First-principles data

Calculations on 18R-stannic selenide with HSE06 yield a theoretical VBM–CBM gap of 1.28 eV. In experiments on SnSe2 (phase not stated), the band gap is 1.0 eV (single crystal, indirect).

Calculations on CaPtTeO<sub>6</sub> (P312) with DD-RSH-CAM with spin-orbit coupling yield a theoretical VBM–CBM gap of 5.55 eV.

Calculations on In<sub>2</sub>AlP<sub>3</sub> (I-4m2) with G0W0 with spin-orbit coupling yield a theoretical VBM–CBM gap of 2.18 eV.

Calculations on RbAuS3 (C2/c) with HSE06 yield a theoretical VBM–CBM gap of 2.77 eV.

Calculations on Ba(N3)2 (P21/m) with DD-r2SCANH with spin-orbit coupling yield a theoretical VBM–CBM gap of 6.71 eV.

With r2SCAN+rVV10, we obtain for Hf<sub>6</sub>C<sub>5</sub> (C2/m) a theoretical VBM–CBM gap of 0.00 eV.

Calculations on α-Bi<sub>5</sub>O<sub>7</sub>I with HSE06 yield a theoretical VBM–CBM gap of 3.74 eV. When Bi5O7I (Ibca) is measured, the band gap is 2.59 eV (orthorhombic, powder, UV-Vis diffuse reflectance).

Calculations on Li<sub>2</sub>V<sub>4</sub>O<sub>11</sub> (C2/m) with DD-r2SCANH yield a theoretical VBM–CBM gap of 3.16 eV.